Computed values

With the RPA on formation and cohesion (on r2SCAN's orbitals), we obtain for HfPtAl in P-62c an atomisation energy per atom within the random phase approximation (RPA) of 6.10 eV atom⁻¹ and an ACFDT-RPA formation energy of -1.05 eV atom⁻¹.

When SrAg2MnV2O8 (C2/c) is measured, the volume is 13.45 Å³/atom (diffraction). Calculations on SrAg2MnV2O8 in No. 15 with r2SCAN+U yield a volume per atom of 13.5 A^3/atom.

Calculations on a (2-1-11)-oriented Ni2Rh7 surface in No. 162 with r2SCAN meta-GGA yield a γ_surf of 2.13 J/m2.

Calculations on a (312)-oriented Ti4GeSi7 surface in No. 24 with r2SCAN meta-GGA yield a γ_surf of 1.76 J/m2.

Calculations on Gd3GaO6 in No. 36 with HSE06 hybrid DFT yield a calculated band gap of 5.28 eV.

Calculations on a (310)-oriented Mg3GaN surface in No. 221 with r2SCAN meta-GGA yield a work function φ of 3.57 eV.

Calculations on BaRh2Ge2 in No. 139 with r2SCAN meta-GGA yield a bulk modulus of 71 GPa.

Calculations on Gd4SnSe3 in I4/mmm with HSE06 hybrid DFT yield a volume per atom of 26.4 A^3/atom.

With r2SCAN meta-GGA, we obtain for CaZn2N2 in No. 164 an optical dielectric constant calculated with r2SCAN of 6.99.

With r2SCAN meta-GGA, we obtain for Fe3Ir4 in No. 139 (remark: the magnetic order is undecided) a maximum local magnetic moment of 3.16 Bohr magnetons, a saturation magnetization of 0.35 T, an absolute spin polarisation at the Fermi level of 8 % and an energy gain of the FM state over the most stable alternative spin configuration of 0.0 meV per magnetic atom.

With r2SCAN+rVV10, we obtain for a (01-12)-oriented kagome Fe3Sn2 surface in No. 166 (remark: perhaps lowered by a distortion) a γ_surf of 1.38 J/m2.

With r2SCAN+rVV10, we obtain for Mg2PN3 in Cmc21 a bulk modulus of 164 GPa.

Calculations on Ca4ZrN4 in No. 2 with r2SCAN meta-GGA yield an elastic shear modulus of 44 GPa and an E of 113 GPa.

With r2SCAN meta-GGA, we obtain for a (001)-oriented Ca2AlCrO5 surface in No. 46 (remark: may be polar) a γ_surf of 1.79 J/m2.

Calculations on a (100)-oriented RaBrCl surface in No. 62 with r2SCAN+rVV10 yield a γ_surf of 0.38 J/m2.

Calculations on K2Al2O(OH)6 in No. 41 with the RPA on the volume (on r2SCAN's orbitals) yield an equilibrium volume V0 within the random phase approximation (RPA) of 11.25 A^3/atom.